Crystal; Symmetry; System; Method; Remark; Result; observed
orthorhombic Cu4 La1 Ni1; Cmmm; -2% isotropic strain within the (001) plane; DFT-PBEsol; -; "a-axis lattice constant 4.969 angstrom; b 8.637 angstrom; c 4.061 angstrom; volumetric mass density 8.607 g cm⁻³; mean nearest-neighbor separation 2.543 angstrom; d_min(Cu–first shell) 2.476 angstrom"; -
tetragonal Be1 Hg1 Te4 Zn2; I4̄2m; -; HSE06@PBE; -; calculated E_gap 1.9 eV; -
rhombohedral Mg1 O6 Zn5; R3; -1% isotropic strain within the (0001) plane; DFT-PBEsol; -; strain component in the direction normal to (0001) 1.016 %; -
trigonal Ge9 Si6 Sn1; P3m1; under uniaxial strain of +1% in the [0001] direction, other dimensions fixed; DFT-PBE; -; "strain energy Es 0.999 meV per atom; stress along the uniaxial loading direction (positive for tension) 1.372 GPa"; -
zinc-blende ZnS; F4̄3m; -; SCAN; -; volume 19 Å^3/atom; volume 19.09 Å³/atom (diffraction)
monoclinic Mo4 Se3 Te5; Pm; -1% isotropic strain within the (001) plane; rev-vdW-DF2; -; "a-axis lattice constant 5.907 angstrom; b 3.412 angstrom; c 13.77 angstrom; volumetric mass density 7.529 g cm⁻³; mean nearest-neighbor separation 2.618 angstrom; d_min(Mo–first shell) 2.538 angstrom"; -
monoclinic Ga5 In3 N8; Pm; -; DFT (LDA); -; calculated Eg (direct) 0.860 eV; -
Sr3Ti2SnO9; P4/mmm; -1.2% uniaxial strain along [100]; DFT-PBE; -; CBM effective mass 0.64 m₀; -
carbon (C); -; 2D sheet, biaxial strain ε∥ = +3.2%; LCBOP (force field); without LO-TO splitting; highest optical phonon frequency at Γ 1293 cm-1; -
cubic Fe1 La2 Mn1 O6; Fm3̄m; -; DFT-PBE; -; net spin moment 0.7 μB per atom; -
monoclinic Cl4 Cu1 In1; C2/m; -; PBE+D3(BJ); -; average of the 4 shortest interatomic distances from the Cu site 2.523 angstrom; -
AlBN2; Cm; +1.6% biaxial strain in the (100) plane, other dimensions held; DFT-PBEsol; -; calculated Eg (direct) 3.291 eV; -